Q: What does r2SCAN+rVV10 give for orthorhombic C₄H₇NO₅ (No. 19)?
A: The mean net atomic charge of C from Bader analysis is 1.09 e, the mean net atomic charge of H from Bader analysis is 0.44 e, the mean net atomic charge of O from Bader analysis is -1.23 e and the mean net atomic charge of N from Bader analysis is -1.31 e.

Task: estimate the DFT-r2SCAN result for Y2Mg2Ni15 (R-3m).
Answer: N(EF) 0.83 per eV per atom

Q: What does r2SCAN+rVV10 give for monoclinic C₁₈H₁₆ (No. 15)?
A: The atomic volume is 8 Å3/atom.
As measured, C18H16 (C2/c) has a volume of 9.17 Å³/atom (296 K, diffraction).

Task: estimate the DFT-r2SCAN result for tetragonal Rh₂VAl (No. 139).
Answer: electric field gradient Vzz at Al 0.11 ×10²¹ V/m², EFG asymmetry parameter η at the Al site 0.00, unsigned quadrupole coupling constant (QCC) of Al 0.405 MHz and highest ν_NQR(Al) 0.121 MHz

Task: estimate the DFT-r2SCAN result for tetragonal Ti₈Sn (No. 139).
Answer: bulk modulus K 111 GPa

Task: estimate the DFT-r2SCAN result for orthorhombic Ba₄SrPt (No. 63).
Answer: ħω_p 1.79 eV, Fermi-surface rms average of vF 3.11 ×10⁵ m/s, ρλ 50.1 ×10⁻¹⁶ Ω m², minimum plasma energy ħω_p 1.17 eV, highest plasma frequency ωp in any direction 2.09 eV and ρλ product along the best axis 39.0 ×10⁻¹⁶ Ω m²

Q: What does r2SCAN+rVV10 give for trigonal GdMnBr (No. 164)?
A: The magnetic moment is 0.0 μB per atom.

Q: What does DFT-r2SCAN give for tetragonal Pt₂NiSn (No. 139)?
A: The N(EF) is 0.45 per eV per atom.

Task: estimate the DFT-r2SCAN result for recoil-free γ-ray resonance absorption by tin-119 in monoclinic SnNb₅Se₈ (No. 12).
Answer: δ(Sn) relative to CaSnO₃ or SnO₂ 3.62 mm/s, electric quadrupole splitting at the tin nucleus 2.23 mm/s, electric field gradient Vzz at Sn -26.6 ×10²¹ V/m² and EFG asymmetry parameter η at the Sn site 0.26

Task: estimate the DFT-r2SCAN result for CaLaCu2O5 (P4/mmm).
Answer: mean net atomic charge of Ca from Bader analysis 1.57 e, mean net atomic charge of La from Bader analysis 2.17 e, mean net atomic charge of Cu from Bader analysis 1.19 e and mean net atomic charge of O from Bader analysis -1.23 e

Task: estimate the r2SCAN+rVV10 result for monoclinic Tl₄SnS₄ (No. 14).
Answer: calculated electronic band gap 1.8 eV
In the lab, it shows a band gap of 1.31 eV.

Q: What does r2SCAN shifted to the HSE06 gap give for NaLi2AsO4 (Pmn21)?
A: The index of refraction along a at a wavelength of 589 nm is 1.62, the n (E ∥ b, λ = 589 nm) is 1.63 and the c-axis refractive index at 589 nm is 1.63.

Q: What does DFT-r2SCAN give for hexagonal Y₃Mg₃Rh₂Pt (No. 189)?
A: The electric field gradient Vzz at Y is 1.50 ×10²¹ V/m², the EFG asymmetry parameter η at the Y site is 0.93, the electric field gradient Vzz at Mg is 0.64 ×10²¹ V/m², the EFG asymmetry parameter η at the Mg site is 0.93, the unsigned quadrupole coupling constant (QCC) of Mg is 3.09 MHz and the highest ν_NQR(Mg) is 0.826 MHz.

Task: estimate the r2SCAN+rVV10 result for monoclinic C₄H₈Cl₃NO (No. 9).
Answer: average electron effective mass 6.20 mₑ

Task: estimate the r2SCAN+rVV10 result for monoclinic Y₄AuTe₂S (No. 10).
Answer: tellurium 5p occupation number per atom 4.6, occupied Te 5p band centre relative to EF -4.00 eV, sulfur 3p occupation number per atom 4.7 and occupied S 3p band centre relative to EF -5.09 eV

Q: What does DFT-r2SCAN give for tetragonal TiVAl₂ (No. 139)?
A: The Js is 0.065 T and the spin polarization P at the Fermi energy is -5 %.